{"formula": "β-Ge3N4", "sg": "P63/m", "xc": "GGA-PBE", "remark": "without LO-TO splitting", "top optical phonon [cm⁻¹]": 866, "measured": "Ge3N4 (Fd-3m): highest zone-centre phonon = 854 cm⁻¹ (polycrystal, Raman)"}
{"formula": "elpasolite Cs2LiYCl6", "sg": "Fm-3m", "case": "-1% uniaxial strain along [110]", "xc": "GGA-PBEsol", "remark": "without LO-TO splitting", "top optical phonon [cm⁻¹]": 283}
{"formula": "MoSi2-type Au2Al", "sg": "I4/mmm", "case": "at 16 GPa", "xc": "EAM (force field)", "remark": "without LO-TO splitting", "top optical phonon [cm⁻¹]": 266}
{"formula": "Al2PN", "sg": "R3m", "xc": "GGA-PBE", "remark": "without LO-TO splitting", "top optical phonon [cm⁻¹]": 630}